Calculated properties

| Formula | Space group | System | experiment | Method | Computed Eg [eV] |
|---|---|---|---|---|---|
| K4BiSbO5 | No. 38 | - | - | SCAN | 0.0 |
| cubic aluminum phosphide | - | - | band gap 2.52 eV | optB88-vdW | 1.7 |
| MgCd2Hg2S2Te3 | No. 8 | - | - | HSE03 | 0.8 |
| titanium orthosilicate (TiSiO4) | No. 65 | (100) surface, 12.5 Å slab | - | GGA-PBEsol | 1.3 |
| YScTa2O8 | No. 1 | - | - | GGA-PBE | 3.3 |
| wurtzite CdSe | P63mc | (10-10) surface, 11.1 Å film | bulk CdSe (P63mc): band gap 1.8 eV (295 K) | LDA | 1.0 |
| hexagonal lanthanum chloride (0001) surface | No. 176 | 10.8 Å slab | bulk LaCl3 (P63/m): band gap 7.0 eV | HSE | 5.7 |
| hafnium (Hf) | No. 63 | - | Hf (hcp, P63/mmc): band gap 0 eV (a metal, no gap) | r²SCAN | 0.0 |